First-principles data

Within MACE-MPA-0 (machine-learned potential), hexagonal Ir6ZrBaSi4 (P6/mmm) is found to have an average volume per atom of 16.7 Å^3/atom.
Within r²SCAN, Ta5Ge3 (P63/mcm) is found to have an average volume per atom of 16.6 Å^3/atom.
Within PET-OMAD-S (machine-learned potential), trigonal Mo4TiZrN6 (P-3m1) (under biaxial strain of +1.5% in the (0001) plane) is found to have an average volume per atom of 10.3 Å^3/atom.
orthorhombic ordered Hf0.5Zr0.5N (Fdd2) was studied in GGA-PBEsol, where its average volume per atom equals 11.6 Å^3/atom.
Within GGA-PBE, orthorhombic Sn2CuAg5 (Immm) (under biaxial strain of +2.4% in the (010) plane) is found to have an average volume per atom of 20.5 Å^3/atom.
Within GFN1-xTB (tight binding), rhombohedral PdCo3Si4 (R3) (uniaxial [0001] strain of +0.5%) is found to have an average volume per atom of 12.3 Å^3/atom.
rhombohedral AlInPSb (R3m) (under biaxial strain of -2% in the (0001) plane) was studied in GGA-PBE, where its average volume per atom equals 27.4 Å^3/atom.
MoNbCN (R3m) was studied in GGA-PBE, where its average volume per atom equals 10.9 Å^3/atom.
orthorhombic ordered AuGa0.5Al1.5 (Pmmm) (under 3 GPa) was studied in revPBE, where its average volume per atom equals 19.1 Å^3/atom.
Within PET-MAD-S 1.6 (machine-learned potential), trigonal ordered Ge0.625Si0.375 (P3m1) (under 2 GPa) is found to have an average volume per atom of 21.2 Å^3/atom.
orthorhombic CoBe3O4 (Amm2) was studied in GGA-PBE (remark: not the ground state), where its average volume per atom equals 8.5 Å^3/atom.
As measured, unstrained NiS (P63/mmc) has a volume of 13.60 Å³/atom (diffraction). Within LDA, α-NiS (P63/mmc) (under biaxial strain of +2.4% in the (11-20) plane) is found to have an average volume per atom of 12.5 Å^3/atom.
Measurements on CdSe (P63mc) find a volume of 28.05 Å³/atom (diffraction). Within GGA-PBEsol, wurtzite CdSe (P63mc) is found to have an average volume per atom of 28.1 Å^3/atom.
Experiment gives unstrained Cu3SbS4 (I-42m) a volume of 19.55 Å³/atom (diffraction). Within PET-OMAD-S (machine-learned potential), famatinite Cu3SbS4 (under biaxial strain of +2% in the (001) plane) is found to have an average volume per atom of 19.1 Å^3/atom.
Within GGA-PBEsol, orthorhombic HfSnSi2O8 (Imm2) (under biaxial strain of +1.6% in the (001) plane) is found to have an average volume per atom of 10.3 Å^3/atom.
MgZnO2 (R3m) was studied in GGA-PBE, where its average volume per atom equals 12.3 Å^3/atom.